DFT results

When tavorite LiV(PO4)F is calculated with r2SCAN+U, the volume is 10.9 Å³ per atom. In experiments on TlNO3 (Pnma), the volume is 15.61 Å³/atom (300 K, diffraction). We ran r2SCAN meta-GGA on TlNO3 [P31] and found that its volume is 15.1 Å³ per atom.